Within r²SCANh, CdBe$_{4}$SSe$_{4}$ [Imm2, No. 44] is found to have a theoretical smallest direct gap of 3.412 eV.
Within GFN1-xTB (tight binding), Mo$_{2}$S$_{3}$Se [P$\bar{3}$m1, No. 164] ([1$\bar{1}$00]–[11$\bar{2}$0] shear strain: +4.5%) is found to have a theoretical smallest direct gap of 1.095 eV.
rutile TiO$_{2}$ (+2% strain applied along the [001] axis) was studied in PW91, where its theoretical smallest direct gap equals 1.833 eV. In experiments on unstrained TiO2 (rutile, P42/mnm), the smallest direct gap is 3.2 eV.
Within HSE06@PBE, hexagonal GeSb4Te7 [P-3m1] (+1% biaxial strain in the (0001) plane) (remark: doubtful: the step to a band edge, which was taken from another method's bands, may not hold here) is found to have a theoretical smallest direct gap of 0.207 eV.
Within r²SCAN+D3(BJ), GeC [P63/mmc] (at 1 GPa) is found to have a theoretical smallest direct gap of 0.648 eV.
K$_{2}$AgAlCl$_{6}$ [Fm$\bar{3}$m, No. 225] ((001) biaxial strain, ε = +1.6%) was studied in HSE06 hybrid DFT, where its theoretical smallest direct gap equals 3.592 eV.
Within HSE06 hybrid DFT, ZrSnO4 [I-4m2] is found to have a theoretical smallest direct gap of 5.234 eV.
Within DFT (PBEsol), SnSi6C7 [R3m] (-2.25% uniaxial strain along [0001]) is found to have a theoretical smallest direct gap of 2.064 eV.
Within HSE06@PBE, CsGaF$_{4}$ [I$\bar{4}$m2, No. 119] is found to have a theoretical smallest direct gap of 8.019 eV.
Hf$_{2}$ZrSiO$_{8}$ [Amm2, No. 38] was studied in DFT (PBE), where its theoretical smallest direct gap equals 3.546 eV.
Within GW (G0W0 from PBE), cubic BaTiO$_{3}$ (+1.6% biaxial strain parallel to (001), zero out-of-plane strain) is found to have a theoretical smallest direct gap of 3.053 eV. In the lab, unstrained BaTiO3 (Pm-3m) shows a band gap of 3.41 eV (thermal gap from high-temperature equilibrium conductivity (above 600 C), conductivity minimum vs PO2).
Al5GaWO12 [P1] was studied in r2SCAN meta-GGA, where its theoretical smallest direct gap equals 3.461 eV.
LaScO$_{3}$ [P3m1, No. 156] (under 8 GPa pressure) was studied in GW (G0W0 from PBE), where its theoretical smallest direct gap equals 5.704 eV. Experimentally, LaScO3 (Pnma) at ambient pressure has a band gap of 6.0 eV (onset of optical conductivity).
Within DFT (PBE), Hf$_{2}$SnO$_{6}$ [P$\bar{3}$m1, No. 164] is found to have a theoretical smallest direct gap of 3.127 eV.
Li2TiWO6 [R3] (+2.4% uniaxial strain along [0001]) was studied in HSE06 hybrid DFT, where its theoretical smallest direct gap equals 4.301 eV.
Within GW (G0W0 from PBEsol), SnSSe [C2/m, No. 12] is found to have a theoretical smallest direct gap of 1.522 eV.
B1 CaO was studied in GW (G0W0 from PBE), where its theoretical smallest direct gap equals 6.353 eV. As measured, it has a smallest direct gap of 6.88 eV (NaCl type, single crystal, 2 K, direct gap at X point).
Within GW (G0W0 from PBE), CsSnClI$_{2}$ [P4/mmm, No. 123] is found to have a theoretical smallest direct gap of 1.033 eV.
sphalerite ZnTe (+2% biaxial strain parallel to (001), zero out-of-plane strain) was studied in HSE06@PBE, where its theoretical smallest direct gap equals 1.661 eV. Experiment gives unstrained ZnTe (cubic, F-43m) a band gap of 2.2 eV (298 K).
B6N3AsP2 [P31m] was studied in DFT (PBE), where its theoretical smallest direct gap equals 0.321 eV.
Within DFT-LDA, Cu$_{2}$CdO$_{4}$ [I4$_{1}$/amd, No. 141] is found to have a theoretical smallest direct gap of 0.695 eV.
Within LAK, Ga$_{3}$NPAs [Cm, No. 8] ((001) biaxial strain, ε = +1%) is found to have a theoretical smallest direct gap of 0.510 eV.
Within DFT (PBEsol), Mg4TiSiO8 [F-43m] is found to have a theoretical smallest direct gap of 4.687 eV.
β-InSe (+1.6% biaxial strain parallel to (0001), zero out-of-plane strain) was studied in DFT-LDA (remark: doubtful: the gap is so narrow that the bands may be crossed or inverted), where its theoretical smallest direct gap equals 0.032 eV. Measurements on InSe (P63/mmc) find a band gap of 1.34 eV (as the energy of the lowest free exciton, at 17 K, by optical absorption, on a single crystal).
BaSrF$_{2}$Cl$_{2}$ [Imma, No. 74] was studied in DFT (PBEsol), where its theoretical smallest direct gap equals 5.507 eV.
Within HSE06 hybrid DFT, cubic GaSb is found to have a theoretical smallest direct gap of 0.708 eV. When it is measured, the band gap is 0.7 eV (cubic, 300 K).
In$_{2}$PAs [P$\bar{4}$m2, No. 115] ((001) biaxial strain, ε = +0.5%) was studied in GW (G0W0 from PBE), where its theoretical smallest direct gap equals 0.561 eV.
SiP$_{2}$O$_{7}$ [P6$_{3}$/m, No. 176] was studied in mBJ, where its theoretical smallest direct gap equals 8.002 eV.
Within DFT (PBE), HfTiO$_{4}$ [P4/nbm, No. 125] (Pban symmetry before relaxation) is found to have a theoretical smallest direct gap of 3.074 eV.
Within DFT-LDA, Sn2S3Se [P3m1] is found to have a theoretical smallest direct gap of 0.889 eV.
Within DFT (PBEsol), cubic BaSnO$_{3}$ [Pm$\bar{3}$m, No. 221] is found to have a theoretical smallest direct gap of 0.781 eV. Experimentally, it has a smallest direct gap of 3.5 eV (cubic perovskite, approximate).
HT-LiCoO₂ (under uniaxial strain of +1.5% in the [0001] direction) was studied in GW (G0W0 from PBEsol), where its theoretical smallest direct gap equals 1.881 eV.